Within DFT-r2SCAN, CsPmSiO4 [P2_1/m] (remark: 4f levels left out) is found to have a formation energy relative to the convex hull of 16 meV per atom and a mass per unit volume of 4.90 g/cm^3.
C12H8O4 [P-1] was studied in DFT-HSE06, where its theoretical E_gap equals 2.90 eV.
MgNi5P2 [Immm] was studied in DFT-r2SCAN, where its bulk modulus B equals 165 GPa.
CuZn13 [C2/m] was studied in DFT-r2SCAN, where its reflectivity (450 nm) equals 81 %, its reflectivity (550 nm) equals 80 %, its reflectivity (633 nm) equals 80 % and its reflectivity (650 nm) equals 80 %.
YScZn10 [Pmmm] was studied in DFT-r2SCAN, where its bare intraband plasma frequency ħω_p equals 5.07 eV, its minimum unscreened plasma energy over polarizations equals 4.78 eV, its first (lowest) plasmon energy equals 12.58 eV, its solar-weighted absorptance of an optically thick sample equals 42 %, its visible transmittance T_vis at a film thickness of 10 nm equals 20 % and its energy width ΔE of the hyperbolic window equals 0.00 eV.
Within DFT-r2SCAN, Cs5IrO6 [C2/m] is found to have a formation energy from the elements of -1.28 eV atom⁻¹.
SrCuScTeS2 [Cmcm] was studied in DFT-HSE06, where its theoretical direct gap Eg^dir equals 1.03 eV, its theoretical Eg (with SOC) equals 0.95 eV and its theoretical minimum direct band gap with spin-orbit coupling equals 0.96 eV.
Within DFT-r2SCAN, Sc4GeC2As [P-6m2] is found to have a ⟨q_Bader⟩(Sc) of 1.68 e, a ⟨q_Bader⟩(Ge) of -1.15 e, a ⟨q_Bader⟩(C) of -2.19 e and a ⟨q_Bader⟩(As) of -1.21 e.
Hg6As2ICl2 [P-1] was studied in r2SCAN+rVV10, where its EFG tensor eigenvalue Vzz for As equals 6.97 ×10²¹ V/m², its EFG asymmetry parameter η at the As site equals 0.62, its magnitude of CQ(As) equals 52.4 MHz, its highest As NQR frequency equals 27.8 MHz, its EFG tensor eigenvalue Vzz for I equals -25.2 ×10²¹ V/m² and its EFG asymmetry parameter η at the I site equals 0.99.
Rb2InHCl6 [Cm] was studied in r2SCAN+rVV10, where its 4p orbital population per Rb atom (occupied states) equals 6.0, its occupied Rb 4p band center relative to the valence band maximum equals -8.44 eV, its 5s orbital population per In atom (occupied states) equals 0.8, its occupied In 5s band center relative to the valence band maximum equals -5.77 eV, its 5p orbital population per In atom (occupied states) equals 1.4 and its 1s orbital population per H atom (occupied states) equals 0.4.
Within r2SCAN+rVV10, C30H34 [P-1] is found to have a mean atomic volume of 8.4 Å^3/atom. In experiments on C30H34 (P-1), the volume is 9.24 Å³/atom (296 K, diffraction).
Ti4Ru5Sn [P4/mmm] was studied in DFT-r2SCAN, where its Ti 3d partial density of states at the Fermi level per eV per Ti atom equals 0.19, its Ru 4d partial density of states at the Fermi level per eV per Ru atom equals 0.085, its Sn 5s partial density of states at the Fermi level per eV per Sn atom equals 0.005 and its Sn 5p partial density of states at the Fermi level per eV per Sn atom equals 0.034.
Within DFT-r2SCAN, Mg4Rh3Au [R-3m] is found to have an average volume of magnesium atoms by Bader partitioning of 5.2 Å3, an average volume of rhodium atoms by Bader partitioning of 24.7 Å3 and an average volume of gold atoms by Bader partitioning of 26.6 Å3.
ordered CaPtIn0.5Ga1.5 [Cm] was studied in DFT-r2SCAN, where its single-crystal elastic constant C11 equals 96.9 GPa, its single-crystal elastic constant C12 equals 55.3 GPa, its single-crystal elastic constant C13 equals 35.3 GPa, its single-crystal elastic constant C22 equals 153 GPa, its single-crystal elastic constant C23 equals 83.8 GPa and its single-crystal elastic constant C33 equals 100 GPa.
Within DFT-r2SCAN, SrAg3Ti4O12 [Im-3] is found to have a formation energy relative to the convex hull of 26 meV per atom, a cohesive energy per atom of 5.54 eV atom⁻¹ and a mass per unit volume of 5.98 g/cm^3.
Tl3Sc2PaTe6 [C2/m] was studied in r2SCAN+rVV10, where its theoretical E_gap equals 0.00 eV.